Task: estimate the HISS result for AsNS2F6 (C2/m) (at 0.5 GPa).
Answer: calculated Eg^dir 3.585 eV

Q: What does GFN1-xTB (tight binding) give for In4AlN5 (I-4m2)?
A: The cell volume per atom is 16 A^3/atom.

Q: What does DFT (PBEsol) give for BaHfAs2 (#166)?
A: The electronic density of states near the Fermi level (within about 0.2 eV) is 0.188 states/eV per atom, the average vF is 5.888 10⁵ m/s, the Hill shear modulus is 40.14 GPa, the Hill-averaged Young's modulus is 101.1 GPa, the elastic constant C11 is 114.0 GPa and the elastic constant C12 is 33.81 GPa.

Task: estimate the r²SCAN+D3(BJ) result for Hg3Zn2Te5 (#119).
Answer: electron band mass 0.03 m0

Q: What does PET-OMat-S (machine-learned potential) give for Sc2TiPtN (P4/mmm)?
A: The formation energy per atom is -1.2 eV per atom.

Task: estimate the DFT (PBEsol) result for wurtzite MgS (P63mc).
Answer: orientation-averaged phonon thermal conductivity at 300 K 29.18 W/(m K), lattice thermal conductivity perpendicular to the c axis at 300 K 28.73 W/(m K), lattice thermal conductivity κL along c at 300 K 30.07 W/(m K) and Tr(κL)/3 at 300 K with zero isotopic mass variance 30.48 W/(m K)

Task: estimate the v2-sregTM result for L12-ordered CrPt3 ((110) biaxial strain, ε = +2.25%).
Answer: net spin moment 0.7 μ_B/atom
Experimentally, unstrained Cr0.25Pt0.75 (Pm-3m) has a saturation moment per atom of 0.63 μB (spontaneous magnetization).

Q: What does r2SCAN meta-GGA give for Hf2V3Pt (R-3m)?
A: The cell volume per atom is 16 A^3/atom.

Task: estimate the MACE-MPA-0 (machine-learned potential) result for CdHg5S2Te4 (#156).
Answer: elastic constant C44 11.55 GPa, Poisson's ratio (Hill) 0.334, polycrystalline longitudinal elastic wave velocity vl 2.824 km/s, vt (polycrystal) 1.409 km/s and elastic Debye temperature θD 145.8 K

Q: What does MS-B86bl give for V2CGe (#160)?
A: The electronic density of states near the Fermi level (within about 0.2 eV) is 0.649 states/eV per atom and the average vF is 2.927 10⁵ m/s.

Q: What does r2SCAN meta-GGA give for KMgCuS2 (#13) (1.5 GPa)?
A: The cell volume per atom is 22 A^3/atom.

Q: What does r2SCAN meta-GGA give for GeTe2 (P42/mnm)?
A: The average nearest-neighbor distance ⟨dNN⟩ is 2.806 Å, the a-axis length is 6.653 Å, the lattice constant c is 4.164 Å and the ⟨d⟩ from the Te site to its 3 NNs is 2.812 Å.

Task: estimate the vdW-DF3-opt2 result for CaHOF (#160) (remark: without LO-TO splitting).
Answer: highest phonon wavenumber at q = 0 (without LO–TO splitting) 3486 cm⁻¹

Q: What does DFT (PBEsol) give for CuPS3 (P42/mnm) (+3.6% uniaxial strain along [001])?
A: The lowest zone-center optical phonon frequency (negative if imaginary) is 39.16 cm⁻¹.

Q: What does TM give for KVTe3 (#20) (remark: doubtful: the cell isn't fully relaxed)?
A: The formation energy per atom is -0.6 eV per atom.

Task: estimate the RS-DDH result for β-beryllium oxide (under biaxial strain of +2.4% in the (100) plane, other dimensions fixed).
Answer: calculated Eg^dir 10.09 eV
When unstrained BeO (P63mc) is measured, the band gap is 10.6 eV.

Q: What does MS-PBEl give for CdSnS2 (P4/mmm)?
A: The formation energy per atom is -0.3 eV per atom.

Q: What does HSE06 hybrid DFT give for CuAl2-type diiron boride (8 GPa)?
A: The lowest zone-center optical phonon frequency (negative if imaginary) is -180.9 cm⁻¹.

Task: estimate the MACE-MPA-0 (machine-learned potential) result for Hf6N2O (P-31m) (remark: without LO-TO splitting).
Answer: highest phonon wavenumber at q = 0 (without LO–TO splitting) 472 cm⁻¹

Task: estimate the HSE06 hybrid DFT result for ScIn2GaN4 (Pmm2).
Answer: formation energy per atom -0.3 eV per atom

Task: estimate the WC result for magnesium boron nitride (#176).
Answer: formation energy per atom -1.1 eV per atom

Q: What does DFT (PBEsol) give for rhombohedral LaCuO3 (+2.4% [0001] uniaxial strain, lateral dimensions fixed)?
A: The electronic density of states near the Fermi level (within about 0.2 eV) is 0.282 states/eV per atom, the strain energy per atom is 5.559 meV/atom and the longitudinal stress in uniaxial tension (+) or compression (−) is 6.340 GPa.

Q: What does MACE-MPA-0 (machine-learned potential) give for HfTaTi3Ir (R3m)?
A: The cell volume per atom is 17 A^3/atom.

Q: What does HSE06 hybrid DFT give for Rb2KWS4 (#121)?
A: The calculated band gap is 0.0 eV.

Task: estimate the r2SCAN meta-GGA result for CdMg4S4Se (#160).
Answer: crystallographic density Dx 2.899 g/cm3, average nearest-neighbor distance ⟨dNN⟩ 2.478 Å, a-axis length 4.072 Å, lattice constant c 49.88 Å and ⟨d⟩ from the Mg site to its 4 NNs 2.474 Å

Q: What does DFT-LDA give for PbAg2S2 (#164)?
A: The Hill shear modulus is 22.98 GPa, the Hill-averaged Young's modulus is 62.83 GPa, the elastic constant C11 is 109.9 GPa, the elastic constant C12 is 65.40 GPa, the elastic constant C13 is 62.71 GPa and the elastic constant C33 is 108.2 GPa.

Task: estimate the AM05 result for palladium (#225) ((110) biaxial strain, ε = +1.6%).
Answer: electronic density of states near the Fermi level (within about 0.2 eV) 2.227 states/eV per atom, average vF 2.951 10⁵ m/s, direction-averaged Drude plasma frequency 7.395 eV, directionally averaged resistivity–mean free path product 4.162 10⁻¹⁶ Ω m², strain energy per atom 6.195 meV/atom and mean in-plane normal stress in the tension-positive convention 4.407 GPa
In the lab, unstrained Pd (Fm-3m) shows a plasma energy of 6.5 eV (crystalline, Drude fit).

Q: What does MS0 give for SrZrNi2 (P4/mmm)?
A: The calculated band gap is 0.0 eV.

Q: What does r2SCAN meta-GGA give for FeSi-type RuGe (-1% uniaxial deformation along [111])?
A: The lowest zone-center optical phonon frequency (negative if imaginary) is 117.5 cm⁻¹.

Q: What does r²SCAN+SOC give for CuGa3Sb2Te2 (P-4m2) (remark: doubtful: it includes the strain energy of another functional's geometry)?
A: The formation energy per atom is -0.3 eV per atom.

Q: What does MACE-MPA-0 (machine-learned potential) give for Ti6Au4InPb (I4/mmm)?
A: The Hill shear modulus is 40.09 GPa, the Hill-averaged Young's modulus is 107.3 GPa, the maximum zone-centre phonon frequency ω_max of the modelled cell is 209.6 cm⁻¹, the mixing enthalpy with respect to P4/mmm Ti3Au2In and P4/mmm Ti3Au2Pb is -0.032 meV/atom, the Poisson's ratio (Hill) is 0.338 and the polycrystalline longitudinal elastic wave velocity vl is 3.923 km/s.

Q: What does MACE-MPA-0 (machine-learned potential) give for Sc8Zr2LiZn (#139)?
A: The cell volume per atom is 23 A^3/atom.